Q: What does r2SCAN+U+rVV10 give for Mn2CuO6(0001) surface (P-31m)?
A: The E_vac − EF is 7.44 eV.

Task: estimate the a calculation of effective masses (r2SCAN on HSE06's structure, without spin-orbit coupling) result for In2CuPS2 (Cm).
Answer: vertical energy spacing from the valence band edge to the next band below 0.09 eV

Q: What does RPBE give for Pd9Te4(001) surface (P21/c) (remark: on (001), next to Pd)?
A: The RPBE energy barrier for O2 dissociation from the molecularly adsorbed state is 0.805 eV, the DFT-RPBE O2 dissociation barrier starting from the gas-phase molecule is 0.56 eV, the final-state energy EFS for O2 dissociation (adjacent fragments, RPBE) is -0.25 eV and the transition-state energy ETS for dissociative adsorption of O2 with the RPBE functional is 0.56 eV.

Task: estimate the r²SCAN result for Zr5FeBa24O36 (P1).
Answer: mass per unit volume 6.04 g/cm³, E_compound − E_competing phases 53 meV atom⁻¹ and cohesive energy of the solid 5.79 eV/atom

Task: estimate the r2SCAN+rVV10 result for alpha-AgSO4 (C2/c).
Answer: cell volume per atom 12.6 Å^3/atom

Task: estimate the r2SCAN+U result for Mn2Ni3Li5O10 (P1).
Answer: maximum local magnetic moment 2.66 μB, μ_0M_s 0.00 T and energy of the lowest non-ferromagnetic order relative to the ferromagnetic state -15 meV per magnetic atom

Experimentally, In6Ba4O13 (Iba2) has a volume of 15.51 Å³/atom (diffraction).
Q: What does r²SCAN give for In6Ba4O13 (Iba2)?
A: The cell volume per atom is 15.8 Å^3/atom.

Task: estimate the r2SCAN+rVV10 result for Na2CsF3(001) surface (Immm).
Answer: CBM depth below vacuum (semi-local functional) -0.12 eV and semi-local DFT ionization potential (IP) 6.40 eV

Q: What does r²SCAN give for Bi17W3O34 (P1)?
A: The mass per unit volume is 8.84 g/cm³, the E_compound − E_competing phases is 58 meV atom⁻¹ and the cohesive energy of the solid is 4.45 eV/atom.

Task: estimate the r2SCAN+rVV10 result for K5Br4Cl (I4/m).
Answer: calculated E_gap 5.15 eV

Q: What does r2SCAN+rVV10 give for InSbTe4 (C2/m)?
A: The cell volume per atom is 31.1 Å^3/atom.

Q: What does r²SCAN give for SbBF8 (P21/c)?
A: The net spin moment is 0.00 μB per atom.